First-principles data

In the lab, Cs2NaYI6 (P21/c) shows an optical gap of 3.65 eV (powder, diffuse reflectance).
Task: estimate the r2SCAN+rVV10 result for Cs2NaYI6 (Fm-3m).
Answer: calculated band-gap energy 3.53 eV

Q: What does r²SCAN give for Sr6MgAg5 (#71)?
A: The imaginary part of the interband dielectric function at 0.5 eV is 23, the imaginary part of the interband dielectric function at 0.75 eV is 12, the imaginary part of the interband dielectric function at 1 eV is 6.8, the imaginary part of the interband dielectric function at 1.25 eV is 4.1, the imaginary part of the interband dielectric function at 1.5 eV is 3.7 and the imaginary part of the interband dielectric function at 2 eV is 6.9.

Task: estimate the r²SCAN result for La2RhPdZn (#11).
Answer: electronic DOS at the Fermi energy 0.60 per eV per atom

Q: What does r²SCAN give for La2Ir3CuGe4 (P-4m2)?
A: The width of the hyperbolic region is 0.00 eV and the average imaginary part of the interband relative permittivity (800–2500 nm) is 44.

Q: What does r2SCAN+SOC give for KZn2TlSb2 (#164)?
A: The r2SCAN band gap with spin-orbit coupling is 0.58 eV.

Q: What does HSE give for Rb4Np3PuO12 (#69)?
A: The calculated band-gap energy is 2.36 eV.

Q: What does r²SCAN give for Y2VNi9 (#123)?
A: The real part of the relative permittivity at 633 nm is 9.5 and the imaginary part of the dielectric function at 633 nm is 35.

Q: What does r²SCAN give for MnZn2 (#141)?
A: The electronic DOS at the Fermi energy is 0.54 per eV per atom.